First-principles data

HSE06 hybrid DFT run on tetragonal FrK2NbO4(100) (I-42m), 9.7 Å slab finished: calculated Eg^dir = 4.131 eV
HSE06 hybrid DFT run on stannite Ag2CdGeSe4 finished: calculated Eg^dir = 0.874 eV
HSE06 hybrid DFT run on In2S2Se (C2/c), (001) surface, 14.9 Å film finished: calculated Eg^dir = 1.601 eV
r2SCAN meta-GGA run on trigonal BeZn2Se2Te (P3m1) finished: calculated Eg^dir = 1.877 eV
HSE06+D3(BJ) run on triclinic BaBi2F12 (P-1), ultrathin sheet, number of layers: 2 finished: calculated Eg^dir = 4.991 eV
PBEsol+D3(BJ) run on monoclinic InGaP2(010) (Cm), 6.0 Å slab finished: calculated Eg^dir = 0.728 eV [experiment: bulk Ga0.5In0.5P (alloy, F-43m): band gap = 1.9 eV (298 K, direct, random alloy (disordered Ga/In))]
HSEsol run on wolframite-type indium orthotantalate finished: calculated Eg^dir = 5.403 eV
HSE06+D3(BJ) run on kermesite (antimony oxysulfide), ultrathin sheet, number of layers: 2 finished: calculated Eg^dir = 2.390 eV
rVV10 run on rhombohedral CdAt2 (R-3m), ultrathin sheet, number of layers: 2 finished: calculated Eg^dir = 1.411 eV
DFT (PBEsol) run on tetragonal FeAl3 (iron trialuminide) (P4_2/mnm), (001) surface, 15.7 Å slab (remark: doubtful: the gap is so narrow that the bands may be crossed or inverted) finished: calculated Eg^dir = 0.170 eV
DFT (PBEsol) run on monoclinic Cu2ZnSiO4(010) (C2/m), 4.2 Å slab finished: calculated Eg^dir = 0.359 eV
HSE06 hybrid DFT run on monoclinic In4AlP2Sb3 (Cm) finished: calculated Eg^dir = 0.544 eV
HSE12 run on SnTeS4 (C2/m), sheet, 3 layers finished: calculated Eg^dir = 1.724 eV
HSEsol run on trigonal NaIrS2(10-10) (P-3m1), 6.3 Å slab finished: calculated Eg^dir = 1.031 eV
HSE06 hybrid DFT run on KRhTe2 (R3m), (11-20) surface, 6.1 Å film finished: calculated Eg^dir = 0.425 eV
DFT-LDA run on orthorhombic Pb2SnSSe2(100) (Imm2), 8.5 Å slab finished: calculated Eg^dir = 0.954 eV
r2SCAN meta-GGA run on monoclinic Sc2InGa2N5(001) (C2/m), 9.9 Å slab finished: calculated Eg^dir = 0.935 eV
HSE06 hybrid DFT run on triclinic Ca3SiO4Br2(010) (P-1), 14.6 Å slab finished: calculated Eg^dir = 5.455 eV
HSE06 hybrid DFT run on monoclinic Ga3PAs2(010) (Cc), 11.8 Å slab finished: calculated Eg^dir = 2.059 eV
MS-PBEl run on monoclinic HgP2 (Cm) finished: calculated Eg^dir = 0.961 eV
HSE06 hybrid DFT run on orthorhombic ZnV2O6 (zinc metavanadate) (Amm2), (110) surface, 3.7 Å slab finished: calculated Eg^dir = 4.252 eV [experiment: bulk ZnV2O6 (C2/m): smallest direct gap = 2.6 eV (powder, diffuse reflectance)]
BEEF-vdW run on AlB3N4 (R3m), (11-20) surface, 6.7 Å film finished: calculated Eg^dir = 2.200 eV
HSE06 hybrid DFT run on Na2Li2SrP2 (R-3m), (11-20) surface, 6.6 Å film finished: calculated Eg^dir = 1.261 eV
HSE12s run on monoclinic Ba2SrAl2As4(010) (C2/m), 6.2 Å slab finished: calculated Eg^dir = 0.739 eV